Ni2SiSe4 (space group Fd-3m) was studied in PBEsol, where its V/N equals 18.4 Å3/atom.

C4H9As7 (space group P21/m) was studied in rVV10, where its V/N equals 15.7 Å3/atom.

triclinic C₈H₂₆Al₂N₄ (space group P1̄, No. 2) was studied in HSE06+D3, where its V/N equals 8.3 Å3/atom.

bcc Al was studied in PET-OMat-S (machine-learned potential), where its V/N equals 17.1 Å3/atom. In experiments on Al (Fm-3m), the volume is 16.41 Å³/atom (diffraction).

Within rev-vdW-DF2, orthorhombic ScOI (space group Pmmn, No. 59) is found to have a V/N of 23.0 Å3/atom.

Within rVV10, C18H10Cl2O2Te2 (space group P-1) is found to have a V/N of 12.0 Å3/atom.

monoclinic strontium manganese tungsten oxide (Sr₂MnWO₆) (space group P2₁/c, No. 14) ((100) biaxial strain, ε = +1.6%) was studied in r²SCAN+rVV10 (remark: not the ground state), where its V/N equals 13.0 Å3/atom. As measured, unstrained Sr2MnWO6 (P21/c) has a volume of 12.92 Å³/atom (diffraction).

Within PBEsol, Mo3C2 (space group Cmcm) is found to have a V/N of 11.1 Å3/atom.

Within PET-OMat-S (machine-learned potential), orthorhombic YLuAu₆ intermetallic (space group Pmm2, No. 25) (under uniaxial strain of +1.5% in the [001] direction) is found to have a V/N of 19.8 Å3/atom.

Within HSE06, tetragonal RbMg₄Bi₃ intermetallic (space group P4/mmm, No. 123) is found to have a V/N of 32.9 Å3/atom.

Within MACE-MPA-0 (machine-learned potential), trigonal PdSnTe₃Se (space group P3m1, No. 156) ((0001) biaxial strain, ε = +1.5%) is found to have a V/N of 26.9 Å3/atom.

monoclinic Fe₃Pt₂Ni intermetallic (space group C2/m, No. 12) (under an applied pressure of 9 GPa) was studied in r²SCAN, where its V/N equals 12.7 Å3/atom.

hexagonal VRuGa intermetallic (space group P6₃/mmc, No. 194) was studied in r²SCAN+rVV10, where its V/N equals 13.5 Å3/atom.

Within PBEsol, tetragonal B₄P₃Bi (space group I4̄2m, No. 121) is found to have a V/N of 13.2 Å3/atom.

orthorhombic calcium lanthanum cobalt silicide (CaLaCo₂Si₄) (space group Amm2, No. 38) was studied in HSE12, where its V/N equals 17.1 Å3/atom.

Within CHGNet 0.3.0 (machine-learned potential), ScP (space group P-6m2) (-3% uniaxial strain along [11-20]) is found to have a V/N of 19.7 Å3/atom. As measured, unstrained ScP (Fm-3m) has a volume of 18.74 Å³/atom (diffraction).

Within PET-MAD-S 1.6 (machine-learned potential), tetragonal ZrNi₂In₅ intermetallic (space group I4/mmm, No. 139) ((001) biaxial strain, ε = +0.5%) is found to have a V/N of 18.8 Å3/atom.

Hf6Co4Cu5Au (space group Amm2) was studied in CHGNet 0.3.0 (machine-learned potential), where its V/N equals 15.9 Å3/atom.

monoclinic Bi₂Sc₆SbTe₃ (space group C2/m, No. 12) ((001) biaxial strain, ε = -1.5%) was studied in r²SCAN, where its V/N equals 25.7 Å3/atom.

Within SOGGA, rhombohedral InHgPSe (space group R3m, No. 160) is found to have a V/N of 26.6 Å3/atom.

Within PBEsol, tetragonal Sc₄TiCd₅ intermetallic (space group P4/mmm, No. 123) ((110) biaxial strain, ε = +0.5%) is found to have a V/N of 20.7 Å3/atom.

orthorhombic CaPtAl₂ intermetallic (space group Cmcm, No. 63) was studied in PET-OMat-S (machine-learned potential), where its V/N equals 20.2 Å3/atom.

Within PBEsol, N-Nb₂O₅ ((001) biaxial strain, ε = -2.4%) (remark: doubtful: the cell isn't fully relaxed) is found to have a V/N of 13.5 Å3/atom. Experiment gives unstrained Nb2O5 (C2/c) a volume of 11.91 Å³/atom (diffraction).

Within PBEsol, AuSn (space group P21/m) is found to have a V/N of 21.5 Å3/atom. In the lab, AuSn (P63/mmc) shows a volume of 22.35 Å³/atom (diffraction).